First-principles data

ZnIn4As4Se (No. 160) / GW (G0W0@r2SCAN) / calculated band gap 0.61 eV
Ti5Pb intermetallic (No. 65) / GAM / calculated band gap 0.00 eV
wurtzite CdSe, +1.5% uniaxial strain along [11-20], other dimensions held / DFT-LDA / calculated band gap 0.38 eV; vs experiment: unstrained CdSe (P63mc): band gap = 1.74 eV (300 K)
3R delafossite YCuO2 / r2SCAN meta-GGA / calculated band gap 2.92 eV; vs experiment: YCuO2 (phase not stated): optical gap = 3.5 eV
strontium calcium palladium silicide SrCaPd2Si2 (No. 99) / HSE06 hybrid DFT / calculated band gap 0.00 eV
PdAs2 (C2/c) / HSE06 hybrid DFT / calculated band gap 0.79 eV
MgCu2GeSe3Te (Cm), on the lattice of MgCu2SiSe3Te / HSE06 hybrid DFT / calculated band gap 1.21 eV
scheelite-type BaMoO4 (I41/a), +2.4% uniaxial strain along [100] / r2SCAN meta-GGA / calculated band gap 4.46 eV; vs experiment: unstrained BaMoO4 (I41/a): band gap = 4.43 eV (Urbach fit of absorption edge)
L21 MnCo2Al, +1.2% biaxial strain in the (111) plane / AM05 / calculated band gap 0.00 eV
SrHgSn intermetallic (No. 186), +1% uniaxial strain along [0001] / BEEF-vdW / calculated band gap 0.00 eV
CsH2As (C2) / DFT-LDA / calculated band gap 1.24 eV
half-Heusler NbIrSn / HSE06 hybrid DFT / calculated band gap 1.33 eV
CsRbHgGeSe4 (No. 23) / SCAN+rVV10 / calculated band gap 1.69 eV
strontium barium lead telluride Sr2BaPbTe4 (No. 10) / GW (G0W0@PBEsol) / calculated band gap 2.49 eV
K2Li2SeTe (P4mm) / HSEsol+SOC / calculated band gap 3.02 eV
Fr2Cs2CuBr3 (Cmmm) / HSE06 hybrid DFT / calculated band gap 2.56 eV
Sb2Se2Te (No. 166), -3% uniaxial strain along [11-20], other dimensions held / HSE12s+SOC / calculated band gap 0.31 eV
tungsten ruthenium silicide WRu2Si (No. 123) / HSE06 hybrid DFT / calculated band gap 0.00 eV
pyrochlore Lu2Ti2O7, -0.5% biaxial strain in the (001) plane / DD-RSH-CAM+SOC / calculated band gap 5.48 eV
lithium silver lead bromide LiAgPb2Br6 (No. 146), on the lattice of LiAgPb2Cl6 / HSE06 hybrid DFT / calculated band gap 3.84 eV
Si2S3O (No. 5) / B1WC / calculated band gap 4.50 eV
AgCN (P6mm) / r2SCAN meta-GGA / calculated band gap 2.41 eV
vanadium gallium fluoride VGaF6 (No. 148), +1.5% biaxial strain in the (0001) plane / HSE06 hybrid DFT / calculated band gap 3.70 eV
PtCu3 intermetallic (No. 194) / HSEsol / calculated band gap 0.00 eV; vs experiment: PtCu3 (disordered fcc (A1), Fm-3m): band gap = 0 eV (metallic, no gap)